First-principles data

pyrite-type PtSb2 by LDA => shear modulus (isotropic average) 66.6 GPa, isotropic Young's modulus 170 GPa, isotropic transverse contraction ratio 0.278, elastic tensor component C11 251 GPa, elastic tensor component C12 66.1 GPa, elastic tensor component C13 66.1 GPa; vs measured: C11 260 GPa (pyrite, single crystal, 298 K, ultrasonic pulse-echo), C12 68 GPa (pyrite, single crystal, 298 K, ultrasonic pulse-echo)
NaYbS2 (sodium ytterbium sulfide) (#166) by optB86b-vdW => site-resolved spin magnetic moment of Yb 0.50 Bohr magnetons
ZnTe (F-43m) by PBE0 => ion-clamped dielectric constant 7.27; vs measured: electronic permittivity 7.3 (cubic, 300 K)
full-Heusler Pd2MnSn by LAK => site-resolved spin magnetic moment of Mn 4.30 Bohr magnetons; vs measured: ordered moment 4.23 μB (for Mn, magnetic and neutron diffraction study)
hexagonal La2O2S (P-3m1) by optB86b-vdW => theoretical band gap Eg 3.0 eV
hemimorphite (Zn4Si2O7(OH)2·H2O) by B3LYP => theoretical band gap Eg 5.4 eV
LiOH (#129) by vdW-DF-cx => volume per atom 9 Å^3/atom; vs measured: volume 9.08 Å³/atom (diffraction)
cementite (Fe3C) (#62) by PBE => magnetic moment per atom 1.4 μ_B/atom; vs measured: saturation moment per atom 1.2 μB (cementite, 291 K, average per Fe atom at 18 C)
pyrite-type RhSe2 by optB88-vdW => site-resolved spin magnetic moment of Rh 0.00 Bohr magnetons
Ba2YbTaO6 (Fm-3m) by HSE06+D3 => theoretical minimum vertical gap between the valence and conduction bands 5.09 eV
smithsonite (ZnCO3) (#167) by PBE => lattice constant c 15.265 angstrom; vs measured: a = 4.66, c = 14.99 Å (smithsonite)
hydroxyl topaz (Al2SiO4(OH)2) (#62) by HSE06+D3 => a-axis length 8.905 angstrom, lattice parameter b 8.462 angstrom, lattice constant c 4.634 angstrom